HgCr2Se4 [Fd-3m] was studied in rVV10, where its calculated bandgap equals 0.00 eV. As measured, it has a band gap of 0.8 eV (295 K, optical absorption edge).

orthorhombic Bi6Cu3S10I [Pnma] was studied in PBE0, where its calculated bandgap equals 2.06 eV.